DFT results

| Formula | Space group | System | Functional | Remark | Result | experimental value |
|---|---|---|---|---|---|---|
| Ba2NiTe4O10Cl2 | P-1 | - | DD-RSH-CAM | - | computed max. energy gap near E_F 5.761 eV; computed gap between the highest occupied and lowest unoccupied levels 5.761 eV; highest spin moment of any atom 1.842 μ_B | - |
| Sr2MnPt3Si4 | P-4m2 | - | HSE06 | doubtful | formation energy -0.85 eV per atom | - |
| orthorhombic Ca3SrSe4 | Imma | - | PBEsol | - | formation energy -2.04 eV per atom | - |
| PtPdTe2Se2 | Pc | P substituting for Te (next to 1 Pd, 2 Pt and 1 Se), 1 in 8 | r2SCAN | doubtful: it includes the strain energy of another functional's geometry | energy of substitution 0.07 eV | - |
| Ta6Mo5Co | Immm | - | EAM (force field) | - | compression modulus 200 GPa | - |
| orthorhombic GaAl5Sr4 | Amm2 | - | HSE06 | doubtful: the cell and its end members may not have kept one structure | E_mix (ref. Sr2Ga3 and Sr2Al3, both Cmcm) -1.057 meV atom⁻¹ | - |
| MnRhNiAl | F-43m | (110) surface, 4.1 Å film | TM | - | total magnetic moment per atom 1.11 Bohr magnetons per atom | - |
| La5Ag2In | I4/mcm | - | r2SCAN | - | lattice parameter a 8.586 angstrom; length of lattice vector c 13.62 angstrom | - |
| orthorhombic Cu2BaSi(100) surface | Pmmn | 12.5 Å slab | r2SCAN | - | WF 2.82 eV | - |
| hexagonal SnMn3(10-10) surface | P63/mmc | 4.6 Å slab | PBEsol+SOC | doubtful | surface energy 1.13 J/m² | - |
| Bi2Te3-type In2Te3 | R-3m | Se substituting for In, 1 in 14 | rVV10 | - | energy of substitution 0.94 eV | - |
| monoclinic NiCo5B2 | C2 | - | HSE06 | doubtful: it includes the strain energy of another functional's geometry | E_mix (ref. Ni3B and Co3B, both I-42m) -7.130 meV atom⁻¹ | - |
| ErH3O3 | P63/m | - | r2SCAN | not the ground state | average volume per atom 8.5 Å^3/atom | volume = 8.50 Å³/atom (diffraction) |
| tetragonal YLa6Se8 | I4/mmm | neutral Vac_La, 30-atom host supercell, chemical potentials taken from the elemental phases | PBEsol | - | formation enthalpy 2.54 eV | - |
| orthorhombic AlCrZnS4 | Imma | neutral Cr_Al, cell size N_atoms = 28 | r2SCAN+rVV10 | - | net spin magnetisation per cell 15 μ_B; highest spin moment of any atom 2.877 μ_B | - |
| HgGa2S2Se2 | C2 | - | PBEsol | - | Hill shear modulus 21.64 GPa; isotropic Young's modulus in the Voigt–Reuss–Hill (VRH) scheme 54.77 GPa; VRH Poisson's ratio 0.266 | - |